r²SCAN+rVV10 predicts that the (001) surface of FeSi2 in P4/mmm (10.2 Å film) has a work function of 5.64 eV. Measurements on FeSi2 (Cmce) find a work function of 4.7 eV (film, ultraviolet photoelectron spectroscopy).
WC predicts that Au3Ag2In2 (0 0 1) in #2 (13.2 Å thin film) has a work function of 3.94 eV.
HSE06 gives BaAg2AlSe4 (1 0 0) in #23 (10.4 Å thin film) (remark: doubtful: a label or description may not fit the structure that was computed) a work function of 5.93 eV.
HSE06 predicts that Pt2Ni5Ga2 (1 1 0) in #12 (10.1 Å thin film) has a work function of 4.83 eV.
r2SCAN gives Ca2Pt2In (1 0 0) in #15 (14.5 Å thin film) a work function of 3.27 eV.
LDA predicts that Ba2CaNbO6 (0 1 0) in #12 (8.9 Å thin film) (remark: doubtful) has a work function of 5.49 eV.
PBEsol predicts that Rb4IrO4 (1 0 0) in #87 (8.2 Å thin film) (remark: not the ground state) has a work function of 1.51 eV.
HSE06 gives IrRh3 (1 0 0) in #139 (5.7 Å thin film) a work function of 5.00 eV.